SrCrSn(PO4)3 (R-3): calculated and measured properties

### Volume
| source | value | notes |
|---|---|---|
| r2SCAN+U | 12.81 Å³/atom | calculated |
| measured | 12.79 Å³/atom | diffraction |